First-principles data

Within r2SCAN0, Al₂S₂Te (space group I4₁md, tetragonal) is found to have a cell volume per atom of 25 Å³ per atom. Within EAM (force field), 4H-Cu (space group P63/mmc) is found to have a cell volume per atom of 12 Å³ per atom. In experiments on Cu (Fm-3m), the volume is 11.81 Å³/atom (diffraction). Ru₃Sn₂Si (space group Cmmm, orthorhombic) was studied in DFT-PBEsol, where its cell volume per atom equals 15 Å³ per atom. monoclinic WP₂ ((100) biaxial strain, ε = +3%) was studied in DFT-HSE06, where its cell volume per atom equals 15 Å³ per atom. Experiment gives unstrained WP2 (C2/m) a volume of 14.60 Å³/atom (diffraction).